Within HSEsol, Y2RhPd [Fm-3m] is found to have a calculated VBM–CBM gap of 0.0 eV.
RuAu3 [Cmmm, no. 65] (on the lattice of RuRh3) was studied in DFT (LDA), where its calculated VBM–CBM gap equals 0.0 eV.
Within RS-DDH, GaAl3N4 [R3m] (+2% biaxial strain in the (0001) plane) is found to have a calculated VBM–CBM gap of 4.7 eV. As measured, GaAl3N4 (alloy, P63mc) has a band gap of 5.2 eV (film, doped, 295 K, photoluminescence).
Within DFT (LDA), triclinic CaGe2O5 is found to have a calculated VBM–CBM gap of 2.7 eV.